Computed values

HSE predicts that ordered Cd0.5Zn0.5Te [R3m] has a theoretical smallest valence-to-conduction band separation at the same k-point of 1.66 eV.

HSE predicts that Tl2MgSnTe4 [I-42m] has a theoretical smallest valence-to-conduction band separation at the same k-point of 0.98 eV and a theoretical band-gap energy (incl. SOC) of 0.79 eV.

HSE predicts that CsGaS2-mC16 [C2/c] has a theoretical smallest valence-to-conduction band separation at the same k-point of 4.30 eV.

r2SCANh predicts that NaCaBe2(BO3)2F [Cc] has a theoretical smallest valence-to-conduction band separation at the same k-point of 7.07 eV, a density of 2.78 g/cc and an energy relative to the most stable decomposition products of 14 meV/atom.

B3LYP predicts that Ba2ZnN2 [I4/mmm] has a theoretical smallest valence-to-conduction band separation at the same k-point of 1.97 eV, a theoretical band-gap energy (incl. SOC) of 1.81 eV, a density of 5.21 g/cc and an energy relative to the most stable decomposition products of -87 meV/atom.

HSE gives Rb2GeS3 [C2/m] a theoretical smallest valence-to-conduction band separation at the same k-point of 3.51 eV, a density of 2.95 g/cc and an energy relative to the most stable decomposition products of -31 meV/atom.

r2SCAN0 predicts that double perovskite barium indium tantalate has a theoretical smallest valence-to-conduction band separation at the same k-point of 7.13 eV, a density of 7.86 g/cc and an energy relative to the most stable decomposition products of -81 meV/atom.

r2SCANh predicts that Li3Zn2SbO6 [C2/m] has a theoretical smallest valence-to-conduction band separation at the same k-point of 4.57 eV, a theoretical band-gap energy (incl. SOC) of 4.41 eV, a density of 5.37 g/cc and an energy relative to the most stable decomposition products of 12 meV/atom.

HSE predicts that Lu3Mg2CrS8 [R-3m] has a theoretical smallest valence-to-conduction band separation at the same k-point of 2.74 eV.

HSE06+D3 gives ScHBr2 [P63/mmc] a theoretical smallest valence-to-conduction band separation at the same k-point of 3.72 eV, a density of 4.64 g/cc and an energy relative to the most stable decomposition products of -16 meV/atom.

HSE predicts that NaSbI4 [C2/m] has a theoretical smallest valence-to-conduction band separation at the same k-point of 2.17 eV.

HSE06+D3 predicts that ErOBr [P4/nmm] (remark: 4f levels left out) has a theoretical smallest valence-to-conduction band separation at the same k-point of 5.50 eV and a theoretical band-gap energy (incl. SOC) of 5.36 eV.

HSE predicts that Cs2Se [Pnma] has a theoretical smallest valence-to-conduction band separation at the same k-point of 2.95 eV and a theoretical band-gap energy (incl. SOC) of 2.89 eV.

r2SCAN+U predicts that AlV3O9 [C2/c] has a theoretical smallest valence-to-conduction band separation at the same k-point of 2.81 eV.

HSE gives RbThF5 [P21/c] a theoretical smallest valence-to-conduction band separation at the same k-point of 9.23 eV.

HSEsol gives CsEr3Se5 [Pnma] (remark: 4f levels left out) a theoretical smallest valence-to-conduction band separation at the same k-point of 2.15 eV and a theoretical band-gap energy (incl. SOC) of 2.02 eV.

HSE predicts that Lu2Sn2O7 [Fd-3m] has a theoretical smallest valence-to-conduction band separation at the same k-point of 4.42 eV and a theoretical band-gap energy (incl. SOC) of 4.40 eV.

r2SCAN+U gives LiCr(CO3)2 [R-3] a theoretical smallest valence-to-conduction band separation at the same k-point of 3.45 eV.

r2SCANh gives silver bismuth tungstate [C2/m] a theoretical smallest valence-to-conduction band separation at the same k-point of 3.80 eV, a theoretical band-gap energy (incl. SOC) of 3.24 eV, a density of 8.43 g/cc and an energy relative to the most stable decomposition products of -8 meV/atom.

HSE gives Li2PbGeS4 [I-42m] a theoretical smallest valence-to-conduction band separation at the same k-point of 3.09 eV and a theoretical band-gap energy (incl. SOC) of 2.14 eV. When it is measured, the band gap is 2.41 eV.

HSE gives Ag3InGa2Se6 [I-4] a theoretical smallest valence-to-conduction band separation at the same k-point of 1.23 eV.

HSE predicts that HgZnSeS [R3m] has a theoretical smallest valence-to-conduction band separation at the same k-point of 0.76 eV, a density of 6.40 g/cc and an energy relative to the most stable decomposition products of 95 meV/atom.

r2SCAN0 predicts that brüggenite (Ca(IO3)2·H2O) has a theoretical smallest valence-to-conduction band separation at the same k-point of 6.36 eV, a density of 4.32 g/cc and an energy relative to the most stable decomposition products of 3 meV/atom. As measured, Ca(IO3)2·H2O (P21/c) has a density of 4.25 g/cm³.

HSE predicts that Y7Cu3Te12 [P1] has a theoretical smallest valence-to-conduction band separation at the same k-point of 1.77 eV.